According to DFT-r2SCAN, intermetallic ScZr3Ni2 (space group Cmmm) (remark: the magnetic order is undecided) has a net moment of 0.10 μB/atom.
At the DFT-r2SCAN level, Li6Tl2P (lithium thallium phosphide) (space group P-3m1) shows a net moment of 0.00 μB/atom.
According to DFT-r2SCAN, KPt3(CN)7 (space group Ama2) has a net moment of 0.00 μB/atom.
According to vdW-DF-cx, ThSbTe (space group P4/nmm) has a net moment of 0.00 μB/atom.
According to r2SCAN+rVV10, CrSiTe3 (space group P-31m) has a net moment of 0.00 μB/atom. Experimentally, CrSiTe3 (layered van der Waals honeycomb, R-3) has a saturation moment per atom of 0.6 μB (single crystal, 2 K, isothermal magnetization).
According to DFT-r2SCAN, KGe (potassium germanide) (space group Cmcm) has a net moment of 0.00 μB/atom.
According to r2SCAN+rVV10, BiGeSbSe4 (space group R3m) has a net moment of 0.00 μB/atom.
At the r2SCAN+rVV10 level, CsRbCd2F6 (cesium rubidium cadmium fluoride) (space group P4/mmm) shows a net moment of 0.00 μB/atom.
According to r2SCAN+D4, HCl (space group R-3c) has a net moment of 0.00 μB/atom.
At the DFT-r2SCAN level, CsF5 (space group I4/mmm) shows a net moment of 0.00 μB/atom.
At the DFT-r2SCAN level, Dy3Sc2S6 (dysprosium scandium sulfide) (space group C2/m) (remark: 4f moments left out) shows a net moment of 0.00 μB/atom.
At the r2SCAN+rVV10 level, K3VO3S (space group P2_1/m) shows a net moment of 0.00 μB/atom.
According to DFT-r2SCAN, intermetallic LuPt2Au (space group I4/mmm) has a net moment of 0.00 μB/atom.
At the DFT-r2SCAN level, Pb(OH)Br (space group R3m) shows a net moment of 0.00 μB/atom.
At the DFT-r2SCAN level, SrVSbO6 (space group P312) shows a net moment of 0.00 μB/atom.
According to DFT-r2SCAN, Rb2ZrO3 (rubidium zirconium oxide) (space group C2/m) has a net moment of 0.00 μB/atom.
According to DFT-r2SCAN, PbZnGeSe4 (space group I222) has a net moment of 0.00 μB/atom.
At the DFT-r2SCAN level, Re2O5(OH) (space group Amm2) shows a net moment of 0.00 μB/atom.
At the DFT-PBEsol level, CsPd5SbS2 (space group P4/mmm) shows a net moment of 0.00 μB/atom.
According to r2SCAN+rVV10, PbZrS3 (lead zirconium sulfide) (space group Pnma) has a net moment of 0.00 μB/atom.
At the r2SCAN+rVV10 level, Lu2SbCl2 (space group P-3m1) shows a net moment of 0.00 μB/atom.
According to DFT-r2SCAN, W3Be2B2 (tungsten beryllium boride) (space group Imm2) has a net moment of 0.00 μB/atom.
According to DFT-r2SCAN, PtCuBe2 (space group I4/mmm) has a net moment of 0.00 μB/atom.
According to r2SCAN+D4, AsTeIO7 (space group Pc) has a net moment of 0.00 μB/atom.